DFT results

[DFT (r2SCAN)] trigonal K3SrCd2Cl9 (P-3m1): r2SCAN gap without the coupling = 3.93 eV
[DFT (r2SCAN)] rhombohedral HgNiF6 (R-3): r2SCAN gap without the coupling = 1.83 eV
[DFT (r2SCAN)] monoclinic CaBi2F8 (C2/m): r2SCAN gap without the coupling = 4.96 eV
[DFT (r2SCAN)] Bi2Se3 (P21/m): r2SCAN gap without the coupling = 0.96 eV [measured: Bi2Se3 (trigonal layered, R-3m): band gap = 0.2 eV (optical measurement)]
[DFT (r2SCAN)] triclinic C13H19NO3 (P-1): r2SCAN gap without the coupling = 3.35 eV
[DFT (r2SCAN)] rhombohedral Tl2U3HfO12 (R-3m): r2SCAN gap without the coupling = 2.08 eV
[DFT (r2SCAN)] orthorhombic CaCu2S2 (Pnma): r2SCAN gap without the coupling = 1.21 eV
[DFT (r2SCAN)] monoclinic C4H17N2O12P3Zn2 (Pc): r2SCAN gap without the coupling = 5.37 eV
[DFT (r2SCAN)] monoclinic TlTaO4 (P2/c): r2SCAN gap without the coupling = 2.71 eV
[DFT (r2SCAN)] dietzeite (Ca2CrO4(IO3)2·H2O): r2SCAN gap without the coupling = 3.15 eV
[DFT (r2SCAN)] tetragonal AuAsO4 (I-4): r2SCAN gap without the coupling = 2.40 eV
[DFT (r2SCAN)] monoclinic FrNbS4 (C2/c): r2SCAN gap without the coupling = 1.17 eV